Calculated properties

crystal & space group & system & method & remark & result & experiment \\
\hline
AlN & F$\bar{4}$3m & - & rVV10 & - & computed minimum direct band gap 3.97 eV & AlN (F-43m): smallest direct gap = 5.93 eV (film, spectroscopic ellipsometry) \\
CrOCl & Pmmn & - & revPBE+D3 & - & lattice parameter along the a axis 3.168 angstrom; b lattice parameter 3.868 angstrom; c lattice constant 7.698 angstrom & a = 3.179 Å (on the paper's own axes) \\
forsterite (Mg$_2$SiO$_4$) & - & - & r²SCANh & - & lattice parameter along the a axis 10.157 angstrom; b lattice parameter 5.959 angstrom; c lattice constant 4.740 angstrom & a = 10.193, b = 5.977, c = 4.752 Å (296 K, diffraction, on the paper's own axes) \\
EuMg2Sb2 & P-3m1 & - & HSE & - & spin magnetic moment of Eu 6.97 Bohr magnetons & - \\
Ag$_3$VO$_4$ & C2/c & - & revPBE & - & V/N 16.8 Å³/atom & volume = 14.58 Å³/atom (100 K, diffraction) \\
ErPdSb & F$\bar{4}$3m & - & HSE & 4f levels left out & computed minimum direct band gap 1.29 eV & - \\
yellow InCl & - & using the r2SCAN-rVV10 relaxed structure & HSE & - & computed energy gap 2.61 eV & - \\
Ti$_2$Ag & I4/mmm & - & MACE-MPA-0 (a learned potential that was trained on PBE), at its own relaxed structure and not DFT's & - & V/N 17.2 Å³/atom & - \\
β-Ga2O3 & C2/m & on the r2SCAN structure & GGA-PBEsol & on the structure from r²SCAN, of the electrons alone, at long wavelengths & index of refraction (n) 2.04; Δn 0.0274 & refractive index = 1.95 (β, at 589 nm) \\
Li2Mo2O5(SeO3)2 & Pmn21 & - & GGA-PBEsol & - & formation energy per atom -1.66 eV atom⁻¹ & - \\
CsCl-type YAg & - & - & revPBE+D3 & - & lattice parameter along the a axis 3.576 angstrom & a = 3.62 Å (CsCl type, 298 K) \\
GdPd & Cmcm & - & GGA-PBEsol & - & spin magnetic moment of Gd 6.97 Bohr magnetons & - \\